Computed values

CrF3 (R-3c) (+1.2% biaxial strain in the (0001) plane) was studied in SevenNet-l3i5 (machine-learned potential), where its volume per atom equals 12.9 Å³ per atom.

rhombohedral HfWCSi (R3m) (-2% [11̄00] uniaxial strain) was studied in WC, where its density of states N(E) averaged over approximately EF ± 0.2 eV equals 0.465 states/eV per atom and its average Fermi velocity equals 3.983 10⁵ m/s.

Within MACE-MPA-0 (machine-learned potential), orthorhombic Ca₂TiSnO₆ (Amm2) (remark: without LO-TO splitting) is found to have a maximum zone-center phonon frequency (no LO-TO splitting) of 765 cm^-1.

Al4P3N (P-43m) was studied in PBEsol, where its directionally averaged hole effective mass (harmonic mean) equals 0.402 m_0.

tetragonal Sn₂PbSi (P4̄m2) was studied in LDA, where its volume per atom equals 30.9 Å³ per atom.

cubic strontium selenate (F4̄3m) was studied in SevenNet-0 (machine-learned potential), where its volume per atom equals 18.1 Å³ per atom. Experiment gives SrSeO4 (P21/c) a volume of 14.52 Å³/atom (diffraction).

Within GLLB-SC, tetragonal aluminum phosphate (I4̄) (+1.2% [110] uniaxial strain) is found to have an effective mass of electrons of 0.61 m_0.

cubic barium aluminum tantalate (Fm3̄m) was studied in r2SCAN (remark: without LO-TO splitting), where its maximum zone-center phonon frequency (no LO-TO splitting) equals 782 cm^-1.